{"compound": "Cs2Pt(CN)6", "space_group": "Fm-3m, No. 225", "method": "r2SCAN+rVV10", "E_form [eV/atom]": 0.10}
{"compound": "Sr2NiIrO6 (strontium nickel iridium oxide)", "space_group": "I4/m, No. 87", "method": "r2SCAN+U", "volumetric mass density [g cm⁻³]": 7.12}
{"compound": "MgNi2H6 (magnesium nickel hydride)", "space_group": "P6/mmm, No. 191", "method": "the learned potential PET-OMATPES, at its own relaxed structure and not DFT's", "MLIP-relaxed volume [Å³ per atom]": 7.11, "formation energy from a machine learning potential at its own optimized geometries [eV/atom]": -0.044, "ΔE_MLIP vs. competing phases (all phases MLIP-relaxed) [meV/atom]": 89}
{"compound": "CrGeTe3", "space_group": "R-3, No. 148", "method": "GGA-PBE", "volume [Å³ per atom]": 31.4, "experimental value": "volume = 27.36 Å³/atom (270 K, diffraction)"}